AlGa2InO6 in #146, point defect Al_In^{×}, 40-atom cell, chemical potentials of the pure elements by MACE-MPA-0 (machine-learned potential) => defect formation energy -3.22 eV
IrK4O4 in #87, point defect V_Ir^{×}, 36-atom cell, chemical potentials of the pure elements by PBEsol => defect formation energy 5.71 eV
InAlGa6O12 in #1 by PBE => mean electron mass 0.24 electron masses
wurtzite GaAs in P63mc, Ge substituting for Ga, 1 in 24 by LDA => calculated widest gap near the Fermi level 0.302 eV, calculated gap between filled and empty levels 0.000 eV [observed: undoped GaAs (phase not stated): band gap 1.4 eV (cesiated surface)]
alpha-GeTe (11-20), thickness t = 10.4 Å by SCAN => ionization potential 4.84 eV
Co2CaAs2 (101) in #139, thickness t = 7.4 Å by PBEsol => work function 4.52 eV
delafossite CoPdO2, point defect Cu_Co, 1 of 7 replaced by PBE => density of states within about 0.4 eV of the Fermi level 0.444 states/eV per atom, spin polarisation near the Fermi level -10.73 %, net spin moment of the cell 1.503 μB, largest spin moment on one atom 0.662 μB
Ti2CSn MAX phase in #194, point defect V_Ti^{×}, 32-atom supercell by PBE => density of states within about 0.4 eV of the Fermi level 0.408 states/eV per atom
Al5Nb3 in #47, point defect Hg_Al (site 1 of 4), 1 of 20 replaced by PBE (remark: doubtful: it includes the strain energy of another functional's geometry) => substitution energy 1.05 eV
Zn2La in #74 by MACE-MPA-0 (machine-learned potential) => volume 22.7 Å³ per atom [observed: volume 23.00 Å³/atom (diffraction)]
ilmenite-type MgGeO3 (0001) in #148, thickness t = 13.9 Å by HSE06@PBE => ionization potential 7.15 eV
TiHfN2Cl2 in #25 by PBE+D3(BJ) => energy of formation -1.76 eV per atom
SnNiBr6 in #146 by PBEsol (remark: doubtful) => hole mass (harmonic mean over directions) 2.583 m_e
PdCo2 in #164, point defect Ga_Co, biaxial ε∥ = -1% in (0001) ({111} in cubic indices), 25% Ga by PBEsol => density of states within about 0.4 eV of the Fermi level 0.943 states/eV per atom, spin polarisation near the Fermi level -48.66 %, net spin moment of the cell 5.162 μB, largest spin moment on one atom 1.750 μB
Pt3CrSe8 in #10, two-dimensional structure, 1 monolayer by PET-OMat-S (machine-learned potential) (remark: doubtful: it includes the strain energy of another functional's geometry) => energy of formation -0.39 eV per atom
ordered BiBr0.5I2.5 in #8, two-dimensional structure, 1 monolayer by r²SCAN+D4 (remark: doubtful) => ionization potential 6.84 eV
ordered In0.25Ga0.75N in #156, point defect V_Ga^{×} (site 3 of 3), 32-atom cell, chemical potentials of the pure elements by PBEsol => defect formation energy 6.96 eV
SnTiS4 in #156, point defect V_Ti^{×}, 24-atom supercell by PBE+D3(BJ) (remark: doubtful: the moment doesn't fit the electron count, so bands are partly filled on this k-mesh) => net spin moment of the cell 1.028 μB, largest spin moment on one atom 0.126 μB
Ga3InSe2S2 in #156 by PBEsol+D3(BJ) (remark: doubtful: it includes the strain energy of another functional's geometry) => energy of formation -0.55 eV per atom
AgSc, (110) surface slab, thickness ~12 Å, Cd replacing the outermost Sc atoms by PBEsol => density of states within about 0.2 eV of the Fermi level 0.691 states/eV per atom
CrKS2 in #166 by r2SCAN => volume 20.4 Å³ per atom [observed: volume 19.99 Å³/atom (diffraction)]
PbSi4C5 in I-4, neutral Si vacancy, 30-atom cell by LDA (remark: doubtful) => calculated gap between filled and empty levels 0.100 eV
NbCuO3 (11-20) in #167, thickness t = 7.7 Å by PBEsol => electron affinity 4.67 eV
CsICl2 in #166, point defect Se_I, 1 of 8 replaced by PET-OMat-S+D3(BJ) (machine-learned potential) => substitution energy 1.60 eV